r2SCAN meta-GGA run on orthorhombic AsCuMg [Pnma] finished: volume = 16.3 Å³ per atom [lab value: volume 16.40 Å³/atom (diffraction)]
r2SCAN meta-GGA run on monoclinic F7HfSm [P2_1] finished: calculated density = 5.30 g cm⁻³, formation energy with respect to competing phases = 22 meV atom⁻¹
r2SCAN meta-GGA run on Sc2SeS2 [Immm] finished: calculated density = 3.39 g cm⁻³, formation energy with respect to competing phases = 13 meV atom⁻¹, cohesive energy (E_coh) = 5.41 eV/atom
r2SCAN meta-GGA run on orthorhombic B4MoNb2Ti3 [Amm2] finished: net magnetic moment μ = 0.00 μB per atom
r2SCAN meta-GGA run on orthorhombic LiRu6Ta5 [Immm], (001) surface plane finished: surface energy γ = 2.42 J/m²
r2SCAN meta-GGA run on La6Pt2N [P21/c] finished: ΔEf = -0.95 eV/atom
r2SCAN meta-GGA run on triclinic Ba8O47Pt8STe8 [P1], (001) surface plane (remark: may be polar) finished: surface energy γ = 1.16 J/m²
the study of doping limits (r2SCAN+rVV10, against HSE06's band edges) run on Mg3Te2Se [Cmc21] finished: p-type Fermi level limit above Ev = 0.31 eV, n-type dopability limit below the conduction-band minimum (CBM) = -0.18 eV
r2SCAN+rVV10 run on PbMg8Zn3Te12 [P1] finished: volume = 33.0 Å³ per atom
r2SCAN meta-GGA run on scheelite GeHfO4 finished: electron polaron level below the CBM = 2.04 eV, electron self-trapping energy = 0.56 eV, self-trapping energy EST of an electron polaron on a metal or metalloid atom = 0.56 eV
r2SCAN meta-GGA run on hexagonal NiSb2Zr6 [P-62m] finished: bulk modulus K = 121 GPa
r2SCAN meta-GGA run on triclinic Al8Be8N24RuSi7 [P1] finished: net magnetic moment μ = 0.00 μB per atom